When Fe2CoPt5Ni2 [P4mm, #99] ((100) biaxial strain, ε_∥ = +1%, ε_⊥ = 0) is calculated with PBE, the net magnetization is 1.10 μB/atom.
When Mg14AgSb [P-6m2] (+1% uniaxial strain along [0001]) is calculated with r²SCAN, the a-axis length is 6.261 angstrom, the lattice parameter c is 10.32 angstrom, the crystallographic density D_x is 2.700 g/cm3, the mean nearest-neighbour distance is 3.106 angstrom, the shortest Ag–neighbor distance in the first coordination shell is 3.090 angstrom and the maximum first-shell bond length around silver is 3.130 angstrom.
We ran PBEsol+U on HfSn3O8 [C222] (on the lattice of HfTi3O8) and found that its computed band-gap energy is 3.61 eV.
We ran revPBE on Ru5Mo [P-3m1, #164] (same cell size and shape as Ru5Co) and found that its mean density of states in a window of roughly ±0.4 eV centred on E_F is 0.871 states/eV per atom.
We ran PBE+D3 on SnZnO2 [P4mm, #99] (remark: doubtful) and found that its electron effective mass m* is 0.32 m₀.
We ran r²SCAN on ZrNbN2 [P-6m2] (+1.5% biaxial strain in the (0001) plane) and found that its mean density of states in a window of roughly ±0.2 eV centred on E_F is 0.430 states/eV per atom, its average Fermi velocity is 4.094 10⁵ m/s, its E_strain is 9.875 meV atom⁻¹ and its direction-averaged in-plane stress σ_ip (positive for tension) is 9.157 GPa.
When Zr7P4O8 [P-1, #2] (+1.5% [010] uniaxial strain, lateral dimensions fixed) is calculated with r²SCAN, the mean nearest-neighbour distance is 2.206 angstrom, the shortest P–neighbor distance in the first coordination shell is 2.553 angstrom and the maximum first-shell bond length around phosphorus is 2.753 angstrom.
When TiPtS4 [P2/m] is calculated with PBE, the computed band-gap energy is 0.28 eV.
We ran WC on Sr3Nb2ZrO9 [P-3m1, #164] and found that its mean density of states in a window of roughly ±0.4 eV centred on E_F is 0.220 states/eV per atom.
We ran HSE06@PBE on Hf2SnO6 [P-3m1, #164] and found that its computed min. direct gap is 4.823 eV.
When MnNiF4 [Cmmm, #65] is calculated with PET-OMat-S (machine-learned potential) (remark: without LO-TO splitting), the highest Γ-point phonon frequency is 483 cm⁻¹.
We ran PBEsol on Ge2SiN4 [I-42d, #122] (-1.5% equibiaxial strain in (100)) and found that its computed min. direct gap is 2.732 eV.
We ran PBEsol on KLaHf2O6 [I-42m, #121] (+3% [001] uniaxial strain, lateral dimensions fixed) and found that its mean nearest-neighbour distance is 2.204 angstrom, its shortest K–neighbor distance in the first coordination shell is 2.818 angstrom and its maximum first-shell bond length around potassium is 3.561 angstrom.
When V2Te3 [R-3] (+1% biaxial strain in the (0001) plane) is calculated with PBE, the mean atomic volume is 25.3 Å^3/atom.
When Cs3V2O2F7 [C2/c, #15] is calculated with r²SCAN, the net magnetization is 0.14 μB/atom.
We ran PBEsol on Y2ScGaN4 [R3m, #160] and found that its harmonic average of the effective mass of holes over crystal directions is 0.589 m₀.
When WAs2 [C2/m] (-1.6% biaxial strain in the (010) plane) is calculated with PBE, the maximum first-shell bond length around arsenic is 2.971 angstrom and the relative change in the (010) interplanar spacing is 1.346 %.
When FeSi-type cobalt monosilicide is calculated with PBEsol, the formation enthalpy is -0.74 eV per atom. As measured, it has a formation enthalpy of -24 kcal/mol (FeSi type).
When WMoSe4 [P-3m1, #164] (1.5 GPa) is calculated with rev-vdW-DF2, the electron effective mass m* is 0.53 m₀.
When InAlSe3 [R-3c, #167] is calculated with SevenNet-l3i5 (machine-learned potential), the mean atomic volume is 23.9 Å^3/atom.
We ran PBE on Hf3V2N5 [R-3m, #166] (+3% [0001] uniaxial strain) and found that its E_strain is 6.565 meV atom⁻¹, its stress along the uniaxial loading direction (positive for tension) is 7.796 GPa and its spin polarisation near the Fermi level is 12.98 %.
We ran HSE06@PBE on a 2D sheet of HfZrSe4 (isotropic in-plane strain of +1.6%) and found that its computed min. direct gap is 1.491 eV.
When copper indium disulfide (CuInS2) [P63/mmc, #194] is calculated with MS2 (remark: doubtful: it includes the strain energy of another functional's geometry), the formation enthalpy is -0.38 eV per atom. Experimentally, CuInS2 (I-42d) has a formation enthalpy of -222 kJ/mol (give or take 0.034, from 902 to 1,110 K, by Knudsen-cell mass spectrometry).
We ran rev-vdW-DF2 on vanadyl molybdate (VMoO5) [P4/n, #85] (+2.4% equibiaxial strain in (001)) and found that its relative change in the (001) interplanar spacing is -3.074 %.
We ran PET-OMat-S (machine-learned potential) on CdNiS2 [R3m, #160] (remark: without LO-TO splitting) and found that its highest Γ-point phonon frequency is 334 cm⁻¹.
We ran PBE+U on InFeO3 [Pm-3m, #221] (remark: doubtful) and found that its mean atomic volume is 11.7 Å^3/atom. Measurements on InFeO3 (P63/mmc) find a volume of 11.67 Å³/atom (296 K, diffraction).
When Sb4S3Se3 [P2/m, #10] is calculated with HSE06@PBE, the computed min. direct gap is 0.497 eV. In the lab, Sb4S3Se3 (alloy, Pnma) shows a band gap of 1.33 eV (nanostructure, optical absorption).
When Ca3TiCAs2 [P-6m2, #187] is calculated with PBE, the formation enthalpy is -0.39 eV per atom.
We ran r²SCAN on Ti2GaAl [Cmmm, #65] and found that its lowest zone-center optical phonon frequency (negative if imaginary) is 132.0 cm⁻¹.
When Ba2ZrTiO6 [P4/mmm, #123] is calculated with PBE, the computed min. direct gap is 2.318 eV.
When silicon(IV) oxide (SiO2) [Cc, #9] (+2.4% shear, axes [100] and [010]) is calculated with PBEsol, the computed band-gap energy is 5.61 eV. Measurements on unstrained SiO2 (quartz, P3121) find a band gap of 9.0 eV (approximate).
We ran PET-OMAD-S (machine-learned potential) on Al2PAs [R3m, #160] and found that its arithmetic mean of the Voigt and Reuss shear moduli is 38.57 GPa, its Young's modulus (Voigt–Reuss–Hill average) is 98.95 GPa, its second-order elastic constant C11 is 136.6 GPa, its second-order elastic constant C12 is 51.18 GPa, its second-order elastic constant C13 is 41.35 GPa and its second-order elastic constant C33 is 141.9 GPa.